Computed values

At the DFT-LDA level, Pb2SnTiO6 (P4mm) shows a computed E_gap of 1.68 eV.
At the DFT (r2SCAN) level, Sr2ZrSnO6 (Fm-3m) shows a computed E_gap of 5.04 eV.
According to DFT (PBE), an ultrathin sheet of ordered TlCl0.5I0.5 (+3% biaxial strain in its plane) has a computed E_gap of 2.49 eV.
At the GW (G0W0@PBE) level, cubic SrTiO3 (Pm-3m) (+3% biaxial strain in the (001) plane, other dimensions held) shows a computed E_gap of 3.06 eV. In experiments on unstrained SrTiO3 (cubic perovskite, Pm-3m), the band gap is 3.2 eV.
At the SCAN level, TiW2MoSi8 (Cmmm) shows a computed E_gap of 0.00 eV.
According to DFT (PBEsol), TiWO5 (I4mm) (at 4 GPa) has a computed E_gap of 0.78 eV.
At the WC level, ordered SrZr0.5Ti0.5O3 (Pmm2) (at 6 GPa) shows a computed E_gap of 2.27 eV.
According to WC, NaNbO3 (Pm-3m) has a computed E_gap of 1.57 eV. In experiments on it, the band gap is 3.29 eV (cubic perovskite).
At the PBE0@PBE level, ordered GaSe0.875S0.125 (P3m1) shows a computed E_gap of 2.15 eV.
According to DFT (PBE), WTaCo6 (P-6m2) (at 20 GPa) has a computed E_gap of 0.00 eV.
According to HSE06@PBE, ordered Cd0.5Zn0.5S (P-6m2) has a computed E_gap of 0.99 eV.
At the AM05 level, cubic SrSnO3 (Pm-3m) shows a computed E_gap of 1.28 eV. As measured, SrSnO3 (Pnma) has an optical gap of 4.1 eV (roughly, an indirect gap, at an unstated temperature).